{"compound": "FeSi2", "space_group": "Fm-3m", "system": "-1% biaxial strain in the (111) plane", "method": "GW (G₀W₀@PBE)", "calculated bandgap [eV]": 0.00, "experimental value": "unstrained FeSi2 (β, Cmce): band gap 0.87 eV (pseudo-direct, approximate)"}
{"compound": "TiMgF₆", "space_group": "Fm3̄m, #225", "method": "DFT-r2SCAN", "remark": "without LO-TO splitting", "top zone-centre optical mode [cm^-1]": 681}
{"compound": "Ga₅N₄Sb", "space_group": "Imm2, #44", "system": "in the unit cell of Ga₅N₄As", "method": "DFT-PBEsol", "calculated bandgap [eV]": 0.00}
{"compound": "ZnIn₂MgF₆", "space_group": "Fm3̄m, #225", "method": "GAM", "formation enthalpy [eV atom⁻¹]": -2.44}
{"compound": "NbScSe₄", "space_group": "P2/c, #13", "method": "DFT-PBEsol", "lowest zone-center optical phonon frequency (negative if imaginary) [cm^-1]": 33.77}
{"compound": "Au5Sn", "space_group": "R32", "system": "at 5 GPa", "method": "DFT-r2SCAN", "remark": "without LO-TO splitting", "top zone-centre optical mode [cm^-1]": 147}
{"compound": "NaPSe2", "space_group": "R-3m", "method": "WC", "remark": "doubtful", "hole effective mass (harmonic mean over directions) [m0]": 0.665}
{"compound": "ScAuTe₂", "space_group": "I4̄2d, #122", "method": "DFT-PBEsol", "average electron effective mass [m0]": 0.64}
{"compound": "PVO₄", "space_group": "I4₁/amd, #141", "method": "r²SCAN+SOC", "near-Fermi-level density of states (DOS, window half-width ≈ 0.4 eV) [states/eV per atom]": 0.246, "maximum atom-resolved spin moment [μB]": 1.952, "maximum magnitude of the site-projected orbital moment [μB]": 0.043, "experimental value": "PVO4 (Cmcm): ordered moment 0.8 μB (for V, 2 K, neutron powder diffraction)"}
{"compound": "ZnHg₂MgSe₄", "space_group": "R3m, #160", "system": "uniaxially strained by +1.6% along [0001]", "method": "DFT-r2SCAN", "remark": "without LO-TO splitting", "top zone-centre optical mode [cm^-1]": 294}
{"compound": "AlLi₈", "space_group": "I4/mmm, #139", "method": "DFT-r2SCAN", "density [g/cm3]": 0.801, "average nearest-neighbor distance [Å]": 2.913, "length of lattice vector a [Å]": 9.055, "c [Å]": 4.170, "mean distance between the lithium site and the 12 closest atoms [Å]": 3.005}
{"compound": "K2Li2SeTe", "space_group": "P4mm", "method": "DFT (LDA)", "bulk modulus B [GPa]": 27}
{"compound": "Zn₃BeS₂Se₂", "space_group": "Cmm2, #35", "system": "+0.5% (001) biaxial strain", "method": "DFT-PBEsol", "lowest zone-center optical phonon frequency (negative if imaginary) [cm^-1]": 78.59, "mean electronic dielectric constant ε∞": 6.460, "orientationally averaged refractive index in the long-wavelength limit": 2.542}
{"compound": "ZnCo₄", "space_group": "I4/m, #87", "system": "16 GPa", "method": "DFT-r2SCAN", "lowest zone-center optical phonon frequency (negative if imaginary) [cm^-1]": 211.3}
{"compound": "MgSr₂Ba", "space_group": "P4/mmm, #123", "method": "DFT-HSE06", "formation enthalpy [eV atom⁻¹]": -0.01}
{"compound": "cubic Hf₃N₄", "system": "uniaxially strained by -3% along [110]", "method": "HISS", "calculated minimum direct band gap [eV]": 2.365, "E_strain [meV/atom]": 11.64, "uniaxial tensile stress (negative in compression) [GPa]": -12.31, "experimental value": "unstrained Hf3N4 (cubic (c-Hf3N4), I-43d): band gap 1.8 eV"}